DFT results

RhCu5 (Cmmm) (+1.8% shear strain between [100] and [001]) was studied in HSE12s, where its calculated energy gap equals 0.0 eV.

monoclinic Co-Pd-Ni compound Co₂PdNi₂ (C2/m, no. 12) was studied in HSE06 hybrid DFT, where its calculated energy gap equals 0.0 eV.

infinite-layer CaCuO₂ was studied in SOGGA, where its average volume per atom equals 11 Å³/atom.

orthorhombic HfTiB₄ (hafnium titanium boride) (Pmmm, no. 47) was studied in DFT (PBEsol) (remark: without LO-TO splitting), where its top zone-centre optical mode equals 911 cm^-1.

orthorhombic W₃NbC₄ (tungsten niobium carbide) (Cmm2, no. 35) was studied in revTPSS, where its calculated energy gap equals 0.0 eV.

Within PET-MAD-S 1.6+D3(BJ) (machine-learned potential), tetragonal LiZn₂AlS₄ (lithium zinc aluminum sulfide) (I-42m, no. 121) is found to have a ΔH_f of -1.3 eV/atom.

Within LDA (VWN), trigonal ReSeTe₃Ti (P3m1, no. 156) (remark: doubtful) is found to have a largest single-site spin moment (m_max) of 0.000 Bohr magnetons.

Within DFT-LDA, thortveitite (Sc2Si2O7) (C2/m) (+1.5% biaxial strain in the (100) plane) is found to have an average volume per atom of 11 Å³/atom. When unstrained Sc2Si2O7 (C2/m) is measured, the volume is 11.47 Å³/atom (diffraction).